DFT results

Q: What does PET-MAD-S 1.6 (machine-learned potential) give for Li4AgCl5 (R-3m)?
A: The formation energy is -1.79 eV/atom.

Q: What does PBE give for Ba2 Cu5 S6 Y1 (C2/m) (under biaxial strain of -0.75% in the (100) plane)?
A: The lattice constant a is 13.97 Å, the lattice constant b is 4.020 Å, the lattice constant c is 10.18 Å, the density is 5.078 g/cm³, the mean distance to the nearest neighbour is 2.447 Å and the shortest distance from Y to its first shell of neighbours is 2.722 Å.

Q: What does LDA give for ordered Ge0.2Si0.8C (I-4m2) (under biaxial strain of +2.4% in the (001) plane)?
A: The volume is 10.9 Å³/atom.

Task: estimate the rev-vdW-DF2 result for TaNbO5 (Pm) (-1% uniaxial strain along [100]).
Answer: theoretical smallest direct gap 2.464 eV

Task: estimate the PBEsol result for β-tritin tetranitride (P6_3/m).
Answer: lowest optical phonon at the zone centre (negative if imaginary) 34.58 cm⁻¹

Q: What does PBE+D4 give for Ca1 Cu1 O1 Te1 (Pmmm)?
A: The density of states within about 0.2 eV of the Fermi level is 0.402 states/eV per atom and the mean Fermi velocity is 4.191 10⁵ m/s.

Q: What does r2SCAN give for Zr3TiSi4 (Pm) (-3% uniaxial strain along [010])?
A: The volume is 16.8 Å³/atom.

Task: estimate the PBE result for Pb6 S5 Se1 (P-3m1) (under biaxial strain of +2.4% in the (0001) plane).
Answer: volume 28.2 Å³/atom

Q: What does LDA give for O8 V1 Zr3 (Pm-3m) (at 4 gigapascals)?
A: The density of states within about 0.4 eV of the Fermi level is 0.212 states/eV per atom, the spin polarisation near the Fermi level is 99.44 % and the largest spin moment on one atom is 1.019 μB.

Task: estimate the HSE06@PBE result for H1 I1 La2 Se2 (Pmm2).
Answer: theoretical band gap 0.94 eV

Q: What does WC give for a sheet of GeBiSbTe4 (remark: doubtful)?
A: The ionization energy is 4.67 eV.

Q: What does PBEsol give for Co4 Pd1 Pt5 (P4/m) (in the unit cell of Fe5Co4Pd)?
A: The net magnetic moment is 0.53 μB/atom.

Q: What does PET-OMat-S (machine-learned potential) give for Mn1 O8 Sr3 V1 (R3m) (under biaxial strain of +1% in the (0001) plane)?
A: The volume is 14.7 Å³/atom.

Task: estimate the LDA result for alpha-titanium (P6_3/mmc) (under biaxial strain of +0.8% in the (0001) plane).
Answer: density of states within about 0.2 eV of the Fermi level 1.060 states/eV per atom, energy relative to the unstrained cell 1.338 meV/atom and mean in-plane stress, positive in tension 1.718 GPa

Q: What does PBEsol give for Co2 Ni1 Pt1 (Cmmm) (under uniaxial strain of -1.5% in the [001] direction)?
A: The net magnetic moment is 1.10 μB/atom.

Task: estimate the GFN1-xTB (tight binding) result for Nb1 S7 Se1 W3 (Cm) (under uniaxial strain of +1% in the [100] direction).
Answer: density of states within about 0.4 eV of the Fermi level 0.326 states/eV per atom, energy relative to the unstrained cell 0.297 meV/atom and uniaxial stress, positive in tension 0.555 GPa

Task: estimate the PET-OMAD-S (machine-learned potential) result for Ag1 Al1 (R-3m) (under biaxial strain of -1.2% in the (0001) plane).
Answer: energy relative to the unstrained cell 4.188 meV/atom and mean in-plane stress, positive in tension -3.034 GPa

Q: What does PBE+D3(BJ) give for As1 Bi3 Ca2 Mg4 (Cm)?
A: The mean electron effective mass is 0.05 m_e.

Q: What does PBEsol give for C1 Ge2 Pb3 (P3m1)?
A: The bulk modulus is 49 GPa.

Q: What does PBE give for Nb2 Se5 (I4/mmm) (at 1 gigapascals)?
A: The lattice constant a is 6.822 Å, the lattice constant c is 11.76 Å, the density is 3.523 g/cm³, the mean distance to the nearest neighbour is 2.436 Å, the shortest distance from Se to its first shell of neighbours is 2.383 Å and the longest distance from Se to its first shell of neighbours is 2.475 Å.

Task: estimate the PBE result for I1 Mn1 Sb1 Se2 (C2/m) (under biaxial strain of +1.5% in the (001) plane).
Answer: volume 28.5 Å³/atom
Experiment gives unstrained I1 Mn1 Sb1 Se2 (C2/m) a volume of 27.15 Å³/atom (153 K, diffraction).

Q: What does rSCAN give for SnSi2CO8 (C2)?
A: The mean electron effective mass is 0.65 m_e.

Task: estimate the PBEsol result for Cu (Fm-3m).
Answer: density of states within about 0.2 eV of the Fermi level 0.310 states/eV per atom, mean Fermi velocity 10.69 10⁵ m/s, shear modulus (Hill average) 57.15 GPa, Young's modulus (Hill average) 153.4 GPa, elastic constant C11 201.4 GPa and elastic constant C12 142.9 GPa
Measurements on it find a shear modulus of 48 GPa (polycrystal, 293 K), a Young's modulus of 123 GPa (approximate value), a C11 of 168.4 GPa (single crystal, 300 K) and a C12 of 121.4 GPa (cubic, single crystal, 298 K).

Q: What does WC give for fluorite-type platinum dialuminide (Fm-3m) (remark: without LO-TO splitting)?
A: The highest zone-center phonon frequency is 298 cm-1.